First-principles data

Within B3LYP, TaVO5 [I4mm, #107] is found to have a calculated band gap of 1.69 eV.
chalcopyrite-type ZnSnSb2 (at 1 GPa) was studied in DFT (LDA), where its calculated band gap equals 0.00 eV. Experimentally, ZnSnSb2 (chalcopyrite, I-42d) at ambient pressure has a band gap of 0.4 eV.
Within HSE06@PBE, a two-dimensional structure of ordered W0.5Mo0.5S1.25Se0.75 (+3.6% uniaxial strain in its plane, at right angles to a shortest lattice vector, other dimensions held) is found to have a calculated band gap of 1.76 eV.
Fe7Co4Ni3 [P4/mmm, #123] (at 16 GPa) was studied in DFT-PBEsol, where its calculated band gap equals 0.00 eV.
Within GLLB-SC, ordered AlIn0.5Ga0.5O3 [R3, #146] (+1.6% uniaxial strain along [11-20]) is found to have a calculated band gap of 5.36 eV.
TiMoN2 [Pmm2] (+2% biaxial strain in the (100) plane, other dimensions held) was studied in DFT (LDA), where its calculated band gap equals 0.00 eV.
TiPtNi2Si4 [Pm, #6] (+1.5% uniaxial strain along [001]) was studied in DFT-PBEsol, where its calculated band gap equals 0.00 eV.
Within PBE0@PBE, Y2ZrN2S2 [P-6m2, #187] is found to have a calculated band gap of 2.61 eV.
Within DFT-PBEsol, Cu3Se2Te [P3m1] (+1% biaxial strain in the (0001) plane) is found to have a calculated band gap of 0.00 eV.
Within DFT-PBEsol, Sc2YAlO6 [P-6m2] is found to have a calculated band gap of 3.47 eV.
Within PBE0@PBE, In2Ga3AlP6 [Cm, #8] (+3% uniaxial strain along [010], other dimensions held) is found to have a calculated band gap of 2.44 eV.
YNbO4 [Cmmm, #65] was studied in PBEsol+U, where its calculated band gap equals 2.21 eV. When YNbO4 (C2/c) is measured, the optical gap is 4.4 eV (at an unstated temperature, from Tauc plots of transmittance, on a single crystal).